Formula  Symmetry  Case  Theory  Remark  Result  lab value
2H delafossite InCuO₂  -  ε_biax = -3% in the (0001) plane  PET-OMAD-S (machine-learned potential)  without LO-TO splitting  highest-frequency Γ mode without LO–TO splitting 711 1/cm  unstrained InCuO2 (3-layer polytype, R-3m): highest zone-centre phonon = 678 cm⁻¹ (powder, Raman)
BiNa₃Se₄  I4̄3m  -  PBEsol  -  Voigt–Reuss–Hill shear modulus 3.77 GPa; VRH Young's modulus 10.68 GPa; c11 32.03 GPa; c12 15.95 GPa; c44 2.15 GPa; longitudinal acoustic velocity (polycrystalline average) 2.341 km/s  -